Q: What does DFT-HSE06 give for ScPt2Zn3 (P6/mmm) (-0.5% biaxial strain in the (0001) plane)?
A: The calculated energy band gap is 0.0 eV.

Q: What does Hartree-Fock give for Cs3KAg2Sb2 (Pm)?
A: The K0 is 12 GPa.

Task: estimate the PET-OMat-S+D3(BJ) (machine-learned potential) result for tetragonal NaCd2AlS4 (I-42m).
Answer: polycrystalline shear modulus in the Voigt-Reuss-Hill approximation 13.35 GPa, Hill Young's modulus EH 36.68 GPa, second-order elastic constant C11 76.63 GPa, second-order elastic constant C12 46.38 GPa, second-order elastic constant C13 45.95 GPa and second-order elastic constant C33 44.47 GPa

Task: estimate the PET-OMat-S+D3(BJ) (machine-learned potential) result for tetragonal Sc3GaN4 (I4/mmm) (at 5 GPa).
Answer: lowest q = 0 optical phonon frequency ν_opt (minus sign if imaginary) 121.5 cm⁻¹

Task: estimate the DFT-r2SCAN result for Na3LiSn2O6 (P1).
Answer: calculated energy band gap 2.7 eV

Task: estimate the DFT-PBEsol result for BaScSn (P4/nmm).
Answer: mean atomic volume 33 Å³/atom

Task: estimate the PBEsol+DMFT result for cubic V (Im-3m) (initial symmetry R-3m).
Answer: calculated energy band gap 0.0 eV
In experiments on V (Im-3m), the band gap is 0 eV (a metal, no gap).